{"compound": "cubic CsKNiF6 (cesium potassium nickel fluoride)", "space_group": "F-43m", "method": "PET-OMAD-S+D3(BJ) (machine-learned potential)", "remark": "without LO-TO splitting", "highest-frequency Γ mode without LO–TO splitting [cm^-1]": 624}
{"compound": "hexagonal boron nitride", "system": "biaxial ε∥ = +0.75%, (0001) plane", "measured": "unstrained BN (hexagonal, P63/mmc): highest zone-centre phonon = 1370 cm⁻¹ (Lorentz oscillator parameters from literature infrared data)", "method": "rev-vdW-DF2", "remark": "without LO-TO splitting", "highest-frequency Γ mode without LO–TO splitting [cm^-1]": 1305}
{"compound": "antifluorite Li2Se", "space_group": "Fm-3m", "method": "MACE-MPA-0 (machine-learned potential)", "remark": "without LO-TO splitting", "highest-frequency Γ mode without LO–TO splitting [cm^-1]": 340}
{"compound": "Sc5InN6", "space_group": "P4/mmm", "method": "PET-OMat-S+D3(BJ) (machine-learned potential)", "remark": "without LO-TO splitting", "highest-frequency Γ mode without LO–TO splitting [cm^-1]": 638}